Calculated properties

| Crystal | Symmetry | System | Functional | Remark | Result | measured |
|---|---|---|---|---|---|---|
| GeMgO3 ilmenite | - | copper substitutional on magnesium, 1 in 8 | r2SCAN meta-GGA | - | length of lattice vector a 4.943 Å; lattice constant c 13.76 Å; average distance from the dopant site to its 6 nearest neighbors 2.115 Å; per-atom volume change ΔV/V_0 0.110 % | - |
| orthorhombic Si8Ta2TiZr | No. 25 | hafnium substitutional on tantalum (site 2 of 2), 1 in 8 | r2SCAN meta-GGA | - | length of lattice vector a 3.577 Å; cell parameter along the b axis 3.600 Å; lattice constant c 14.16 Å; average distance from the dopant site to its 10 nearest neighbors 2.743 Å; per-atom volume change ΔV/V_0 0.509 % | - |
| monoclinic Al3Ga2P3Sb2 | No. 8 | tin substitutional on antimony (site 2 of 2), 1 in 6 | r2SCAN meta-GGA | - | length of lattice vector a 13.54 Å; cell parameter along the b axis 3.990 Å; lattice constant c 9.991 Å; average distance from the dopant site to its 4 nearest neighbors 2.619 Å; per-atom volume change ΔV/V_0 -0.172 % | - |
| monoclinic AgAuCuIn3 | No. 12 | - | r2SCAN meta-GGA | - | length of lattice vector a 9.246 Å; cell parameter along the b axis 5.607 Å; lattice constant c 9.323 Å | - |
| monoclinic ordered Mg0.625Zn0.375O | No. 10 | gallium substitutional on magnesium (site 3 of 3), 1 in 10 | r2SCAN meta-GGA | - | length of lattice vector a 5.210 Å; cell parameter along the b axis 3.010 Å; lattice constant c 9.982 Å; average distance from the dopant site to its 6 nearest neighbors 2.080 Å; per-atom volume change ΔV/V_0 1.935 % | - |
| monoclinic Ga2O3 | - | beryllium substitutional on gallium (4-fold site), 1 in 16 | r2SCAN meta-GGA | - | length of lattice vector a 12.19 Å; cell parameter along the b axis 3.016 Å; lattice constant c 5.777 Å; average distance from the dopant site to its 4 nearest neighbors 1.686 Å; per-atom volume change ΔV/V_0 -1.666 % | - |
| triclinic CdPbS2 | No. 1 | - | r2SCAN meta-GGA | - | length of lattice vector a 4.035 Å; cell parameter along the b axis 6.999 Å; lattice constant c 10.70 Å | - |
| tetragonal CdIn2O4 | No. 141 | - | r2SCAN meta-GGA | - | length of lattice vector a 6.506 Å; lattice constant c 9.200 Å | - |
| tetragonal Al8PdTi2 | No. 123 | - | r2SCAN meta-GGA | - | length of lattice vector a 4.074 Å; lattice constant c 10.59 Å | - |
| pyrite-type GeN2 | No. 205 | silicon substitutional on nitrogen, 1 in 16 | r2SCAN meta-GGA | - | length of lattice vector a 4.808 Å; average distance from the dopant site to its nearest neighbor 1.668 Å; per-atom volume change ΔV/V_0 8.213 % | - |
| M-fergusonite LuNbO4 | - | - | DFT (PBEsol) | - | length of lattice vector a 6.941 Å; cell parameter along the b axis 10.78 Å; lattice constant c 5.026 Å; conventional unit cell angle β 131.7 deg | a = 6.981, b = 10.827, c = 5.041 Å (single crystal, single-crystal X-ray diffraction, on the paper's own axes) |
| monoclinic Ga3N6Sc2Y | No. 12 | - | r2SCAN meta-GGA | - | length of lattice vector a 5.464 Å; cell parameter along the b axis 9.589 Å; lattice constant c 5.300 Å | - |
| PdIn | Pm-3m | Al substituting for Pd, 1 in 16 | r2SCAN meta-GGA | - | length of lattice vector a 3.278 Å; average distance from the dopant site to its 8 nearest neighbors 2.917 Å; per-atom volume change ΔV/V_0 0.939 % | - |
| ZnInAsSe | R3m | Cd substituting for Zn, 1 in 7 | r2SCAN meta-GGA | - | length of lattice vector a 4.210 Å; lattice constant c 20.48 Å; average distance from the dopant site to its 4 nearest neighbors 2.683 Å; per-atom volume change ΔV/V_0 1.434 % | - |
| rhombohedral Cl6InLi2Rb | No. 148 | - | HSE06 hybrid DFT | - | length of lattice vector a 6.457 Å; lattice constant c 23.55 Å | - |
| MgSn3 | I4/mmm | - | DFT (PBEsol) | - | length of lattice vector a 4.580 Å; lattice constant c 9.539 Å | - |
| trigonal RhTe2Y6 | No. 157 | - | r2SCAN meta-GGA | - | length of lattice vector a 8.369 Å; lattice constant c 4.011 Å | - |
| FeCo2Ni4 | R3m | Li substituting for Ni (next to 3 Co and 9 Ni), 6.25% Li | r2SCAN meta-GGA | - | length of lattice vector a 2.471 Å; lattice constant c 42.80 Å; average distance from the dopant site to its 12 nearest neighbors 2.486 Å; per-atom volume change ΔV/V_0 0.184 % | - |
| hexagonal GeSi2 | No. 194 | - | r2SCAN meta-GGA | - | length of lattice vector a 3.879 Å; lattice constant c 19.26 Å | - |
| monoclinic Cd4SSe2SnTe2 | No. 12 | - | r2SCAN meta-GGA | - | length of lattice vector a 13.07 Å; cell parameter along the b axis 5.874 Å; lattice constant c 9.290 Å; density 6.627 g/cm³; mean nearest-neighbour distance 2.817 Å; mean Sn–neighbor distance (6 nearest neighbors) 2.993 Å | - |
| hexagonal PPdSr | No. 194 | - | r2SCAN meta-GGA | - | length of lattice vector a 4.131 Å; lattice constant c 8.951 Å | - |
| orthorhombic PtSi | - | - | r2SCAN meta-GGA | - | length of lattice vector a 5.617 Å; cell parameter along the b axis 3.613 Å; lattice constant c 5.943 Å; density 12.29 g/cm³; mean nearest-neighbour distance 2.416 Å; mean Pt–neighbor distance (10 nearest neighbors) 2.679 Å | a = 5.61, b = 3.6, c = 5.95 Å (powder, X-ray diffraction, on the paper's own axes), density 12.4 g/cm³ (300 K) |
| rhombohedral S3Sc2 | No. 148 | - | r2SCAN meta-GGA | - | length of lattice vector a 6.430 Å; lattice constant c 18.27 Å | - |
| rhombohedral Al2In5P5Sb2 | No. 160 | arsenic substitutional on phosphorus (site 3 of 5), 20% As | r2SCAN meta-GGA | - | length of lattice vector a 4.241 Å; lattice constant c 73.02 Å; average distance from the dopant site to its 4 nearest neighbors 2.625 Å; per-atom volume change ΔV/V_0 1.485 % | - |
| monoclinic Al3LaPt4 | No. 12 | - | r2SCAN meta-GGA | - | length of lattice vector a 7.393 Å; cell parameter along the b axis 4.270 Å; lattice constant c 9.305 Å; density 11.73 g/cm³; mean nearest-neighbour distance 2.616 Å; mean Pt–neighbor distance (4 nearest neighbors) 2.573 Å | - |
| tetragonal Pt3Ru4 | No. 139 | - | r2SCAN meta-GGA | - | length of lattice vector a 2.708 Å; lattice constant c 27.23 Å | - |
| Bi2SbTe4 | Imma | - | r2SCAN meta-GGA | doubtful: the k-mesh, or the interpolation on it, may be too coarse | length of lattice vector a 8.868 Å; cell parameter along the b axis 12.41 Å; lattice constant c 9.016 Å | - |
| triclinic Cl4GaOTa | No. 1 | - | rev-vdW-DF2 | - | length of lattice vector a 3.879 Å; cell parameter along the b axis 6.427 Å; lattice constant c 7.068 Å; density 4.228 g/cm³; mean nearest-neighbour distance 2.340 Å; nearest-neighbor distance averaged over Cl atoms 2.396 Å | - |
| trigonal C3In2N3Ti8 | No. 164 | aluminum substitutional on indium, 25% Al | r2SCAN meta-GGA | - | length of lattice vector a 3.063 Å; lattice constant c 23.76 Å; average distance from the dopant site to its 12 nearest neighbors 2.964 Å; per-atom volume change ΔV/V_0 -1.095 % | - |
| tetragonal HfRu2Si2 | No. 139 | germanium substitutional on silicon, 1 in 10 | r2SCAN meta-GGA | - | length of lattice vector a 4.076 Å; lattice constant c 9.294 Å; average distance from the dopant site to its 5 nearest neighbors 2.395 Å; per-atom volume change ΔV/V_0 0.708 % | - |
| Ba2SrTaO6 | P21/c | - | r2SCAN meta-GGA | - | length of lattice vector a 6.158 Å; cell parameter along the b axis 6.146 Å; lattice constant c 10.57 Å | - |
| Hf3N2O3 | Cmc21 | C substituting for N (3-fold site), 1 in 8 | r2SCAN meta-GGA | - | length of lattice vector a 3.932 Å; cell parameter along the b axis 10.68 Å; lattice constant c 10.77 Å; average distance from the dopant site to its 3 nearest neighbors 2.146 Å; per-atom volume change ΔV/V_0 0.924 % | - |